DFT results

* Bi2Sr2O5 (Pnma): r2SCAN+rVV10, corrected for spin-orbit coupling ΔE_f -2.1 eV per atom
* chalcopyrite CdGeAs2: RPBE longitudinal velocity of sound 3.99 km/s, S-wave velocity V_S 2.25 km/s, Debye temperature 246 K [measured: longitudinal speed of sound 3.78 km/s, Debye temperature 240.9 K (chalcopyrite, calorimetric, extrapolated to 0 K)]
* m-GaTe: r2SCANh theoretical electronic band gap 2.0 eV [measured: band gap 1.8 eV (monoclinic, direct)]
* FeGdO3 perovskite: DFT-r2SCAN cohesive energy per atom 6.20 eV per atom
* KBO2 (R-3c): BLYP cell volume per atom 16 Å3/atom [measured: volume 14.37 Å³/atom (diffraction)]
* UB2 (P6/mmm): DFT-r2SCAN magnetization M 0.4 Bohr magnetons per atom
* AuCu3-type Pt3Tm: DFT (LDA) ΔE_f -1.1 eV per atom [measured: formation enthalpy -364.4 kJ/mol (powder, direct synthesis calorimetry)]
* wurtzite InN: revTPSS bulk elastic modulus 131 GPa [measured: bulk modulus 125 GPa (wurtzite, X-ray diffraction)]
* rhombohedral GaF3, geometry: r2SCAN: G0W0@r2SCAN theoretical smallest direct gap 10.23 eV [measured: band gap 9.6 eV (rhombohedral)]
* bcc Ta: HSEsol magnetization M 0.0 Bohr magnetons per atom
* LiNO3 (R-3c): DFT-r2SCAN unit-cell edge length a 4.679 Å, unit cell dimension c 14.991 Å [measured: a = 4.692, c = 15.22 Å]
* SrO2H2 (Pnma): B3LYP unit-cell edge length a 10.186 Å, cell parameter along the b axis 3.968 Å, unit cell dimension c 6.138 Å
* CaMgSi (Pnma): DFT-r2SCAN cell volume per atom 23 Å3/atom [measured: volume 22.93 Å³/atom (296 K, diffraction)]
* orthorhombic perovskite ScNdO3: DFT (LDA) G (polycrystalline average) 89.9 GPa, E_iso 233 GPa, ν_iso 0.293, elastic stiffness coefficient c11 300 GPa, elastic stiffness coefficient c12 126 GPa, elastic stiffness coefficient c13 147 GPa
* Pb2RbBr5 (I4/mcm): vdW-DF3-opt2 theoretical smallest direct gap 3.01 eV [measured: optical gap 3.51 eV (tetragonal layered, powder, optical absorption spectroscopy)]
* Tl2SeO4 (Pnma): r2SCAN0 (remark: it relaxed far from the starting structure) theoretical smallest direct gap 5.70 eV
* TiRu2Si (Fm-3m): r2SCAN+D4 theoretical electronic band gap 0.1 eV [measured: band gap 0.24 eV (polycrystal)]
* Ba2YInTe5 (Cmc21): r2SCAN+rVV10 unit-cell edge length a 4.545 Å, cell parameter along the b axis 20.228 Å, unit cell dimension c 14.189 Å [measured: a = 4.514, b = 20.087, c = 14.093 Å (153 K, X-ray diffraction, on the paper's own axes)]
* calcite-type FeBO3 (R-3c): revPBE+D3 (remark: D3 may have made this false; the highest polar mode's) ν_TO(Γ) 1159 cm⁻¹
* tetragonal WSi2: HSE06+D3 elastic stiffness coefficient c33 658 GPa, elastic stiffness coefficient c44 252 GPa, elastic stiffness coefficient c66 252 GPa [measured: C33 552.3 GPa, C44 211.6 GPa, C66 217.5 GPa]
* PrRu4P12 (Im-3): HSEsol cell volume per atom 15 Å3/atom
* spinel-type K2ZnC4N4: AM05 elastic stiffness coefficient c33 22.9 GPa, elastic stiffness coefficient c44 4.2 GPa, elastic stiffness coefficient c66 4.2 GPa
* Ruddlesden-Popper TiSr2O4: r2SCAN+D3 (remark: the highest polar mode's) ν_TO(Γ) 557 cm⁻¹
* ZnNa2Ge2Se6 (I4/mcm): vdW-DF3-opt2 theoretical electronic band gap 1.1 eV [measured: ZnNa2Ge2Se6 (tetragonal): band gap 2.36 eV]
* Ca10Ge16B6O51 (Pba2): MS2 unit-cell edge length a 15.103 Å, cell parameter along the b axis 26.356 Å, unit cell dimension c 4.729 Å
* Cd4As2I3 (Pa-3): DFT-HSE06 theoretical smallest direct gap 2.06 eV
* 9R-RuBaO3: revPBE+D3 ΔE_f -1.8 eV per atom
* β-RuP4 (P-1): MS2 cell volume per atom 16 Å3/atom [measured: volume 15.44 Å³/atom (diffraction)]
* cubanite (CuFe2S3) (Pnma): optB88-vdW ΔE_f -0.4 eV per atom
* zinc blende GaAs (F-43m): DFT-r2SCAN theoretical electronic band gap 0.9 eV [measured: band gap 1.43 eV (sphalerite, at Γ)]
* RhSi (P21/c): DFT-r2SCAN cell volume per atom 13 Å3/atom [measured: volume 13.04 Å³/atom (diffraction)]
* chalcopyrite GaCuS2 (I-42d): RPBE unit-cell edge length a 5.438 Å, unit cell dimension c 10.749 Å [measured: a = 5.35 Å (chalcopyrite, 300 K)]